* Ta₂Ni (Fmmm, orthorhombic): DFT (PBEsol) electronic density of states near the Fermi level (within about 0.2 eV) 0.844 states/eV per atom, mean Fermi velocity ⟨vF⟩ 4.210 10⁵ m/s
* GaAl₂N₃ (P6₃mc, hexagonal): r2SCAN meta-GGA a 3.132 angstrom, c 15.17 angstrom, crystal density 4.271 g/cm3, mean nearest-neighbour distance 1.900 angstrom, smallest first-neighbour distance of aluminum 1.893 angstrom, distance from Al to its farthest first-shell neighbor 1.900 angstrom
* GaScIn2N4 (C2/m): r2SCAN meta-GGA crystal density 7.197 g/cm3, mean nearest-neighbour distance 2.214 angstrom, a 10.57 angstrom, cell length b 3.197 angstrom, c 5.544 angstrom, lattice angle β of the conventional cell 99.72 °
* Ca2VO4 (I4/mmm): r2SCAN meta-GGA E_form -3.1 eV/atom
* Ti₂SnO₆ (Ima2, orthorhombic): DFT (PBEsol) (remark: doubtful) directionally averaged hole effective mass (harmonic mean) 4.745 m0
* Al5P2AsN2 (I-4m2): DFT (PBEsol) E_form -0.7 eV/atom
* zinc-blende CdS (F-43m), +3% biaxial strain in the (111) plane, other dimensions held: WC calculated band gap 0.7 eV [expt.: unstrained CdS (sphalerite, F-43m): band gap 2.4 eV]
* LiCu₃TiTe₄ (P4̄3m, cubic), (111) in-plane biaxial strain of +4.5%, no out-of-plane cell relaxation: DFT (PBEsol) calculated band gap 1.0 eV [expt.: unstrained LiCu3TiTe4 (P-43m): band gap 1.34 eV (powder, diffuse reflectance)]